DFT results

Ti2P (space group I4/mmm); r2SCAN; mean atomic volume: 14.7 A^3/atom [expt.: Ti2P (P-62m): volume 14.75 Å³/atom (diffraction)]
trigonal BiInWO6 (space group P-31c); r2SCAN; mean atomic volume: 13.7 A^3/atom
Pa2VO6 (space group Pnnm); r2SCAN; mean atomic volume: 15.0 A^3/atom
cubic La4CoAl (space group F-43m); r2SCAN; mean atomic volume: 27.9 A^3/atom
monoclinic Fe5Si (space group C2/m); r2SCAN; mean atomic volume: 11.5 A^3/atom
BaAuSn (space group Imm2); r2SCAN; mean atomic volume: 29.4 A^3/atom
Fe2RhPt6 (space group C2/m); r2SCAN; mean atomic volume: 14.6 A^3/atom
orthorhombic lanthanum monogermanide (space group Cmcm); r2SCAN; mean atomic volume: 27.0 A^3/atom